DFT results

| Compound | Symmetry | Case | lab value | Method | Remark | Result |
|---|---|---|---|---|---|---|
| Si4GeC2Sn | Pm, monoclinic | ordered Pm structure with 71% unlike-atom pairs | - | PBE | - | calculated band gap 0.00 eV |
| ordered Zn0.5Hg0.5S | P3m1, trigonal | - | - | LDA | - | atomic volume 21.4 A^3/atom |
| HfSSe | P63mc | - | - | PW91 | - | calculated band gap 0.57 eV |
| SiGe5 | I-4m2, tetragonal | under 1.5 GPa pressure | - | HSE06@PBE | - | calculated band gap 0.94 eV |
| Fe2PtNi9 | P4/mmm | +3% biaxial strain in the (001) plane | - | MACE-MPA-0 (machine-learned potential) | - | E_strained − E_unstrained 14.76 meV atom⁻¹; average in-plane stress (tensile positive) 6.268 GPa |
| otavite (CdCO3) | R-3c | -1.2% biaxial strain in the (10-10) plane | unstrained CdCO3 (calcite type (otavite), R-3c): a = 4.92, c = 16.298 Å (299 K, X-ray diffraction); unstrained CdCO3 (otavite, R-3c): density = 5 g/cm³ | PBE | - | unit cell dimension c 16.43 Å; ρ 4.806 g/cm^3; mean NN distance 1.502 Å; distance from carbon to the closest atom in its first coordination shell 1.298 Å; distance from C to its farthest first-shell neighbor 1.299 Å; out-of-plane strain normal to (10-10) 1.152 % |
| SnGeBi4Te8 | - | 2D slab | - | PBEsol+D3(BJ) | doubtful | electron affinity 5.03 eV |
| Tl2PdCl4 | P4/mmm, tetragonal | - | highest zone-centre phonon = 325.5 cm⁻¹ (powder, far-infrared absorption) | PBE | without LO-TO splitting | ω_max(Γ) 307 cm-1 |
| CoZnTe2 | R3m, rhombohedral | +3% [1-100] uniaxial strain | - | PBE | - | net magnetization 0.49 μB per atom |
| MgCd3Zn4O8 | P3m1, trigonal | - | - | MACE-MPA-0 (machine-learned potential) | - | atomic volume 14.0 A^3/atom |
| T1-phase NaNbO3 | Cmcm, orthorhombic | -4.5% biaxial strain parallel to (001), zero out-of-plane strain | - | PBEsol | - | directionally averaged hole effective mass (harmonic mean) 1.710 m₀; E_strained − E_unstrained 52.91 meV atom⁻¹; average in-plane stress (tensile positive) -17.45 GPa |
| TaMoPt4Si6 | Pm | -0.8% uniaxial strain along [001] | - | PBE | - | atomic volume 15.2 A^3/atom |